crystal; space group; system; method; remark; computed band gap [eV]; experiment
LaYSc2O6; Cm; (010) surface, 5.2 Å film; HSE; -; 3.85; -
BiIn2SbTe6; No. 8; atomically thin sheet, 2 layers thick; rev-vdW-DF2; -; 0.00; -
scheelite-type NaO4I(001) surface; -; film thickness 14.7 Å; GGA-PBE; -; 2.41; -
magnesium tantalate (MgTa2O6); No. 136; (001)-oriented surface, film thickness 13.8 Å; PBE0@PBE; -; 5.40; MgTa2O6 (P42/mnm): optical gap = 4.28 eV (at an unstated temperature, from the absorption edge in transmission, on a single crystal)
MgNiF4(100) surface; No. 65; film thickness 9.9 Å; GGA-PBE; doubtful; 0.21; -
zinc telluride (ZnTe); -; (10-10) slab, roughly 11 Å in thickness, outermost Te sites occupied by O; HSE06@PBE; -; 1.28; -
In2AlP2As(100) surface; No. 44; film thickness 8.3 Å; r²SCAN; -; 1.78; -
alpha-Al2O3; R-3c; -; HSE; -; 8.29; band gap = 8.8 eV (α, direct)
HfGe2Si3N8; No. 6; -; HSE06@PBE; -; 4.02; -
thenardite (Na2SO4); Fddd; (010) surface, 12.2 Å film; HSE03; -; 5.81; -
Mg4PBr5; No. 189; -; PBE0@PBE; -; 3.64; -
K2BrI; P4/mmm; -; WC; -; 3.29; -
silver hydrogen fluoride (AgHF2); No. 166; (11-20)-oriented surface, film thickness 5.5 Å; HSE06@PBE; -; 4.05; -
LaNiSi; No. 109; -; r²SCAN; -; 0.00; band gap = 0 eV (a metal, no gap)
MgSiO3; C2/m; (100) surface, 10.3 Å film; GGA-PBEsol; -; 3.23; bulk MgSiO3 (enstatite, Pbca): band gap = 8.8 eV (300 K, normal-incidence specular reflectance)
Pt2AgCu4Al3; No. 8; -; r²SCAN; -; 0.00; -
Ti2PtNiSi2(010) surface; No. 11; film thickness 5.6 Å; GGA-PBE; -; 0.00; -
Al3GaN4; No. 221; -; GGA-PBEsol; -; 1.77; Al0.75Ga0.25N (alloy, wurtzite, P63mc): band gap = 5.25 eV (film, 300 K, deep-UV photoluminescence)
BiSb3S3Te3; Cm; sheet, 2 layers; HSE06@PBE; -; 0.70; -
zirconium diselenide (ZrSe2); -; atomically thin sheet; HSE; -; 1.06; -
Li2BiNbO6; R-3; (11-20) surface, 7.7 Å film; HSE06@PBE; -; 2.65; -
HfSeS; No. 8; -; MS2; -; 0.90; -
CoNi2Si6(100) surface; No. 71; film thickness 7.6 Å; GGA-PBEsol; -; 0.00; -
Li6AsPO8; No. 6; -; GGA-PBEsol; -; 4.57; -